LiGaCl4 (space group C2/m), sheet, 2 layers
functional: PBEsol+D3(BJ)
electron affinity χ: 4.76 eV

ordered MgSe0.75Te0.25(010) surface (space group Cm), 8.6 Å thin film
functional: HSE06+D3(BJ)
electron affinity χ: 3.15 eV

rock-salt AgCl(001) surface (space group Fm-3m), 21.8 Å thin film
functional: LDA
electron affinity χ: 4.93 eV
experimental value: AgCl (Fm-3m): electron affinity 3 eV

tetragonal WO3(100) surface (space group P4/ncc), 13.2 Å thin film
functional: GGA-PBE
electron affinity χ: 7.38 eV
experimental value: WO3 (P21/c): electron affinity 6.4 eV

ordered Ga0.2Al0.8P(100) surface (space group Imm2), 3.9 Å thin film
functional: GGA-PBEsol
electron affinity χ: 3.83 eV

In4NPAs2 (space group R3m), (11-20) surface, 4.1 Å film
functional: r²SCAN
electron affinity χ: 3.69 eV

HfO2 (space group P42/nmc), (100) surface, 10.8 Å film
functional: GGA-PBE
electron affinity χ: 2.00 eV
experimental value: HfO2 (phase not stated): electron affinity 2.7 eV

α-NaAlO2 (space group R-3m), (11-20) surface, 7.2 Å film
functional: r²SCAN
electron affinity χ: 1.56 eV

ordered Sb2Se1.5Te1.5(010) surface (space group C2/m), 8.3 Å thin film
functional: PBEsol+D3(BJ)
electron affinity χ: 4.08 eV

LaYO3(010) surface (space group P21/m), 7.6 Å thin film
functional: LDA
electron affinity χ: 1.66 eV

rock-salt KCl(001) surface (space group Fm-3m), 15.6 Å thin film
functional: GGA-PBE
electron affinity χ: 1.18 eV
experimental value: KCl (Fm-3m): electron affinity 0.6 eV (published photoelectric threshold minus luminescence-excitation gap)

MoSSe (space group P63mc), ultrathin sheet, 2-layer slab
functional: HSE06@PBE
remark: doubtful
electron affinity χ: 4.63 eV

Mg2CdO3(10-10) surface (space group P-3m1), 10.6 Å thin film
functional: HSEsol
electron affinity χ: 3.77 eV

InGaPSb (space group R3m), (11-20) surface, 6.4 Å film
functional: PBE+D3
electron affinity χ: 4.49 eV

YPb2VO6(010) surface (space group Amm2), 6.2 Å thin film
functional: GGA-PBEsol
electron affinity χ: 2.82 eV

HfSiO4(010) surface (space group Cmmm), 6.6 Å thin film
functional: GGA-PBEsol
electron affinity χ: 5.10 eV

1T-SnSe2 (space group P-3m1), sheet, 3 layers
functional: LDA
electron affinity χ: 5.39 eV
experimental value: SnSe2 (P-3m1): electron affinity 5.18 eV (n-type)

K2PtH4(100) surface (space group I4/mmm), 5.7 Å thin film
functional: GGA-PBEsol
electron affinity χ: 1.80 eV

In2CTe(11-20) surface (space group R3m), 5.9 Å thin film
functional: GGA-PBE
electron affinity χ: 4.12 eV

AgP2BiSe6 (space group R-3), ultrathin sheet, 1L
functional: r2SCAN+rVV10
remark: doubtful
electron affinity χ: 4.01 eV

InGaN2, (11-20) film, about 8 Å thick (on the ordered crystal's own axes)
functional: SCAN
electron affinity χ: 4.62 eV

wurtzite AlN(10-10) surface, 8.1 Å thin film
functional: LDA
electron affinity χ: 3.42 eV
experimental value: AlN (wurtzite, P63mc): electron affinity 1.9 eV (298 K)

SrCaPCl (space group P4/mmm), (110) surface, 9.1 Å film
functional: r²SCAN
electron affinity χ: 2.34 eV

SbAsN2, ultrathin sheet
functional: GGA-PBE
electron affinity χ: 3.04 eV